When PrClF2 in P21/m is calculated with r²SCAN, the shear modulus G is 25 GPa and the E-modulus is 63 GPa.

When hexagonal V-Pt compound VPt3 in P63/mmc, No. 194 is calculated with r²SCAN, the net spin moment is 0.00 μ_B/atom. When VPt3 (Pm-3m) is measured, the saturation moment per atom is 0.025 μB (4.2 K, high-field magnetization to 150 kOe).

We ran r²SCAN on trigonal strontium protactinium oxide SrPa2O6 in P-31m, No. 162 and found that its formation energy from the elements is -3.69 eV/atom.

We ran r2SCAN+U on tetragonal BaSrCoUO6 in P42/n, No. 86 and found that its computed smallest direct gap is 1.84 eV.

When the (10-11) surface plane of rhombohedral potassium lithium lead oxide K7LiPb8O12 in R3, No. 146 is calculated with r²SCAN, the surface energy is 0.35 J m-2.

When orthorhombic Ba3AlO3NH2 in Pnma, No. 62 is calculated with HSE06, the computed energy band gap is 4.57 eV.

When the (012) surface plane of monoclinic LaSbSe4 in P21/m, No. 11 is calculated with r2SCAN+D4 (remark: perhaps lowered by a distortion), the surface energy is 0.43 J m-2.

We ran r²SCAN on V5Ni2Rh in P-4m2 and found that its B0 is 222 GPa.